Computed values

crystal	space group	case	lab value	theory	remark	formation energy from the elements [eV atom⁻¹]
orthorhombic Nb3HfO8	C222	-	-	WC	-	-2.89
tetragonal GeScInTe4	I-4m2	-	-	PET-MAD-S 1.6 (machine-learned potential)	-	-0.57
hexagonal SrO (strontium monoxide)	P63/mmc	initial structure: P63/mmc	SrO (Fm-3m): formation enthalpy = -592 kJ/mol, or -3.068 eV/atom (298 K, Kubaschewski thermochemical tables)	MS2	doubtful: it includes the strain energy of another functional's geometry	-2.68
Fe2CoNiB2	Cm	-	-	PBEsol	-	-0.32
cubic K2TaNbS6	Fm-3m	-	-	SevenNet-0 (machine-learned potential)	-	-0.94
monoclinic TaIrO4	P21/c	-	-	MACE-MPA-0 (machine-learned potential)	-	-1.85
orthorhombic TiTaSe4	Cmmm	-	-	PBEsol	-	-0.81
orthorhombic B2NAs	Cmm2	-	-	PBE+D3(BJ)	-	0.13
trigonal In4Ga2PSb5	P3m1	-	-	r2SCAN	-	-0.22
Co2Pt3Si10	I4/mmm	-	-	SevenNet-l3i5 (machine-learned potential)	-	-0.49
tetragonal Ru7Pt	P4/mmm	-	-	PET-OMat-S (machine-learned potential)	-	0.47
Ge3Si8C	Cm	-	-	r2SCAN	-	0.27